Calculated properties

* VSnS4 in #164: DFT-PBE magnetization M 0.17 μ_B/atom
* Mg2PI in #156: DFT-PBE density ρ 3.345 g cm⁻³, ⟨d_NN⟩ 2.663 angstrom, a 4.056 angstrom, lattice parameter c 7.194 angstrom, ⟨d⟩ from the I site to its 4 NNs 3.032 angstrom
* Zr2Ni2GeSi3 in #6: DFT-r2SCAN electronic density of states near the Fermi level (within about 0.2 eV) 0.531 states/eV per atom
* B2NP in #160, +1.5% biaxial strain in the (0001) plane, other dimensions held: GFN1-xTB (tight binding) (remark: without LO-TO splitting) highest phonon wavenumber at q = 0 (without LO–TO splitting) 934 1/cm
* Ga3Al3P4As2 in #25, +2% uniaxial strain along [010], other dimensions held: DFT-PBE ⟨d_NN⟩ 2.418 angstrom, shortest Ga nearest-neighbour distance 2.410 angstrom, d_max from Ga to its first coordination shell 2.472 angstrom
* Pd3Sn in #187: SevenNet-0 (machine-learned potential) V/N 17.6 Å^3/atom [experiment: Pd3Sn (Pm-3m): volume 15.71 Å³/atom (diffraction)]
* Mg2SSe in #160: DFT (LDA) theoretical band gap 2.50 eV
* WTiS2Te2 in #187: DFT (LDA) magnetization M 0.00 μ_B/atom
* ZnO in R-3m, on the lattice of NiO: DFT-PBE (remark: doubtful) c12 199.3 GPa
* MoH6 in #229: r²SCAN+rVV10 (remark: doubtful) electronic density of states near the Fermi level (within about 0.2 eV) 0.235 states/eV per atom
* TaNbC2 in #187: DFT-PBEsol electronic density of states near the Fermi level (within about 0.2 eV) 0.452 states/eV per atom, mean Fermi speed 6.018 10⁵ m/s
* TaNb2N3 in #71: DFT-r2SCAN electronic density of states near the Fermi level (within about 0.2 eV) 0.446 states/eV per atom
* LiSnH3 in #99: MACE-MPA-0 (machine-learned potential) V/N 17.9 Å^3/atom
* WMoN2 in #194, +0.75% uniaxial strain along [0001]: DFT-PBEsol average lateral strain -0.192 %
* Ag3Cu3Sn2 in #25, +1% biaxial strain in the (001) plane: PET-OMAD-S (machine-learned potential) V/N 16.2 Å^3/atom
* TiSiC2 in P3m1, -0.8% biaxial strain in the (11-20) plane: MACE-MPA-0 (machine-learned potential) E_strain 1.065 meV atom⁻¹, average in-plane stress (tensile positive) -1.795 GPa